{"compound": "Sr2ScSbO6", "space_group": "I4/m", "method": "r2SCAN", "cell volume per atom [Å3/atom]": 13.0}
{"compound": "magnesium hexafluorozirconate (MgZrF₆)", "space_group": "No. 148", "method": "revPBE0+SOC", "calculated lowest direct bandgap [eV]": 9.945}
{"compound": "Ba2Ta2O7", "space_group": "C2/m", "method": "PBEsol", "shear modulus (VRH average) [GPa]": 18.41, "E_VRH [GPa]": 51.27, "ν_VRH": 0.392, "isotropic aggregate VP [km/s]": 4.234, "transverse wave speed cT in a polycrystalline solid [km/s]": 1.782}
{"compound": "In₂SnPb", "space_group": "No. 119", "system": "-2% uniaxial deformation along [010]", "method": "PBEsol", "near-Fermi-level density of states (DOS, window half-width ≈ 0.2 eV) [states/eV per atom]": 0.525}
{"compound": "Y₂MoO₂", "space_group": "No. 139", "method": "optB88-vdW", "remark": "not the ground state", "cell volume per atom [Å3/atom]": 18.7}
{"compound": "CaPd₂As₃P", "space_group": "No. 44", "method": "r2SCAN", "average nearest-neighbor distance around As (CN = 4) [Å]": 2.449}
{"compound": "InGa2PAs2", "space_group": "I-4m2", "method": "optB88-vdW", "cell volume per atom [Å3/atom]": 24.9}
{"compound": "TiCo₃Zn₂", "space_group": "No. 123", "method": "optB88-vdW", "near-Fermi-level density of states (DOS, window half-width ≈ 0.2 eV) [states/eV per atom]": 0.608}
{"compound": "TiSiC₂", "space_group": "No. 156", "method": "HSE06", "cell volume per atom [Å3/atom]": 11.5}
{"compound": "tantalum pentoxide (Ta₂O₅)", "space_group": "No. 65", "method": "HSE06", "cell volume per atom [Å3/atom]": 13.7, "measured": "Ta2O5 (Pmmm): volume 12.73 Å³/atom (diffraction)"}
{"compound": "Sc₂ZrPd₃", "space_group": "No. 123", "method": "PBEsol", "ΔEf [eV per atom]": -0.80}
{"compound": "Au2HPS4", "space_group": "P1", "method": "PET-MAD-S 1.6 (machine-learned potential)", "ΔEf [eV per atom]": -0.17}